{"formula": "CaHgI2", "sg": "R-3m, #166", "case": "+4.5% biaxial strain in the (11-20) plane, other dimensions held", "xc": "DFT-PBEsol", "lowest optical phonon frequency at Γ (imaginary shown as negative) [1/cm]": 10.07, "ε∞ (isotropic average)": 3.743, "long-wavelength index of refraction (isotropic average)": 1.935}
{"formula": "Pd2AgGa", "sg": "I4/mmm, #139", "xc": "DFT-r2SCAN", "volume [Å³ per atom]": 15}
{"formula": "ordered Cd0.2Zn0.8S0.8Se0.2", "sg": "R3m, #160", "xc": "SCAN", "theoretical E_gap [eV]": 1.2}
{"formula": "Cu", "sg": "R-3m", "experimental value": "Cu (Fm-3m): bulk modulus 140 GPa (cold-drawn)", "xc": "PET-OMAD-S (machine-learned potential)", "bulk modulus [GPa]": 152}
{"formula": "NaH2N", "sg": "P2_1/m, #11", "experimental value": "NaH2N (Fddd): volume 11.79 Å³/atom (diffraction)", "xc": "WC", "volume [Å³ per atom]": 9}
{"formula": "GaAl4N5", "sg": "I-4", "xc": "DFT-PBEsol", "remark": "without LO-TO splitting", "ω_max(Γ) [1/cm]": 717}
{"formula": "ordered Cs0.5Rb0.5Br", "sg": "P4/mmm, #123", "xc": "DD-r2SCANH", "theoretical E_gap [eV]": 7.1}
{"formula": "rutile germanium oxide", "sg": "P4_2/mnm, #136", "case": "-1% uniaxial strain along [001]", "experimental value": "unstrained GeO2 (P42/mnm): a = 4.396 Å (298 K, X-ray powder diffraction); unstrained GeO2 (tetragonal, P42/mnm): density 6.239 g/cm³ (298 K)", "xc": "DFT-r2SCAN", "lattice parameter along the a axis [Å]": 4.429, "cell parameter along the c axis [Å]": 2.849, "ρ_calc [g/cc]": 6.217, "mean nearest-neighbour (NN) spacing [Å]": 1.873, "minimum first-shell distance around O [Å]": 1.873, "largest O–ligand distance in the first coordination shell [Å]": 1.916}
{"formula": "HfZr3N", "sg": "Pm-3m, #221", "xc": "DFT-r2SCAN", "volume [Å³ per atom]": 19}
{"formula": "NaCl-type gallium(II) telluride", "case": "+2.25% biaxial strain in the (001) plane, other dimensions held", "experimental value": "unstrained GaTe (phase not stated): band gap 1.8 eV (single crystal, 77 K, from n = 1, 2 exciton lines, exciton absorption series)", "xc": "DFT (LDA)", "theoretical E_gap [eV]": 0.0}
{"formula": "FeMg2", "sg": "Cmcm, #63", "xc": "DFT (LDA)", "remark": "doubtful: it includes the strain energy of another functional's geometry", "enthalpy of formation [eV atom⁻¹]": 0.3}
{"formula": "La2Sc2Ge2N", "sg": "I4/mmm, #139", "xc": "DFT-PBEsol", "remark": "without LO-TO splitting", "ω_max(Γ) [1/cm]": 453}
{"formula": "Bi3Sb2Te", "sg": "P-3m1, #164", "xc": "DFT-HSE06", "enthalpy of formation [eV atom⁻¹]": 0.0}
{"formula": "BaSnS2", "sg": "Pm", "xc": "optB88-vdW", "hole effective mass (harmonic mean over directions) [m_e]": 0.369}
{"formula": "ordered Sc1.5Ga0.5YN3", "sg": "P3m1, #156", "case": "on the lattice of Sc3In2GaN6", "xc": "r2SCAN+D3(BJ)", "theoretical lowest direct band-gap energy E_dir [eV]": 2.862}
{"formula": "RuRhGaGe", "sg": "F-43m, #216", "xc": "MS2", "enthalpy of formation [eV atom⁻¹]": -0.5}
{"formula": "titanium disilicide", "sg": "P2_1/m, #11", "experimental value": "TiSi2 (Fddd): band gap 0 eV (a metal, no gap)", "xc": "PBEsol+DMFT", "theoretical E_gap [eV]": 0.0}
{"formula": "GeSnS2", "sg": "C2/m", "xc": "DFT-r2SCAN", "lowest optical phonon frequency at Γ (imaginary shown as negative) [1/cm]": -104.5}
{"formula": "Sr2HfPtO6", "sg": "C2/m", "case": "-1.5% biaxial strain in the (001) plane", "xc": "r2SCAN+D3(BJ)-ATM", "ε∞ (isotropic average)": 5.109, "long-wavelength index of refraction (isotropic average)": 2.260}
{"formula": "CaZrP2", "sg": "R-3m, #166", "xc": "GAM", "remark": "without LO-TO splitting", "ω_max(Γ) [1/cm]": 323}
{"formula": "HfTiSi", "sg": "I4/mmm", "xc": "DFT-HSE06", "lowest optical phonon frequency at Γ (imaginary shown as negative) [1/cm]": 107.7}
{"formula": "ordered Sn1.5Si1.5Pb", "sg": "Amm2, #38", "xc": "DFT-HSE06", "average DOS within approximately ±0.4 eV of the Fermi level [states/eV per atom]": 0.090}
{"formula": "CaZnBr2", "sg": "R-3m, #166", "case": "on the lattice of CaHgBr2", "xc": "evGW0@r2SCAN", "theoretical E_gap [eV]": 4.8}
{"formula": "Li2CdGeBr6", "sg": "R3", "case": "on the lattice of Li2CdSnBr6", "xc": "DFT-HSE06", "theoretical lowest direct band-gap energy E_dir [eV]": 3.569}
{"formula": "ordered In0.25Ga0.5Al0.25As", "sg": "P-42m, #111", "xc": "DFT-PBEsol", "enthalpy of formation [eV atom⁻¹]": -0.3}
{"formula": "iron tetrafluoride", "sg": "Cmmm, #65", "case": "+1.5% uniaxial strain along [100]", "xc": "PBEsol+DMFT", "remark": "not the ground state", "largest paramagnetic-state d-shell local moment at long times [μB]": 3.883, "instantaneous d-shell moment (maximum over sites) [μB]": 3.980}
{"formula": "TiNbCuAl5", "sg": "P4/mmm", "xc": "DFT-HSE06", "average DOS within approximately ±0.2 eV of the Fermi level [states/eV per atom]": 0.479}
{"formula": "In5AlAs3Bi3", "sg": "P3m1, #156", "case": "on the lattice of In5AlAs3Sb3", "xc": "PET-MAD-S 1.6 (machine-learned potential)", "remark": "without LO-TO splitting", "ω_max(Γ) [1/cm]": 352}
{"formula": "BaPbC4N4S4", "sg": "C2, #5", "xc": "PET-OMAD-S (machine-learned potential)", "transverse wave speed cT in a polycrystalline solid [km s⁻¹]": 1.853, "θD^el [K]": 226.6}
{"formula": "GaAl5N6", "sg": "P31m, #157", "xc": "DFT-PBEsol", "lowest optical phonon frequency at Γ (imaginary shown as negative) [1/cm]": 201.4, "ε∞ (isotropic average)": 4.766, "orientation-averaged phonon thermal conductivity at 300 K [W m-1 K-1]": 116.9, "lattice thermal conductivity perpendicular to the c axis at 300 K [W m-1 K-1]": 114.7, "lattice thermal conductivity κL along c at 300 K [W m-1 K-1]": 121.2, "average lattice thermal conductivity of the isotopically pure crystal at 300 K [W m-1 K-1]": 120.5}
{"formula": "InCrO2", "sg": "R-3m, #166", "case": "+1.5% biaxial strain in the (11-20) plane, other dimensions held", "xc": "optB88-vdW", "magnetization M [Bohr magnetons per atom]": 0.7}
{"formula": "MoTi2Al", "sg": "Fm-3m", "xc": "DFT-r2SCAN", "volume [Å³ per atom]": 16}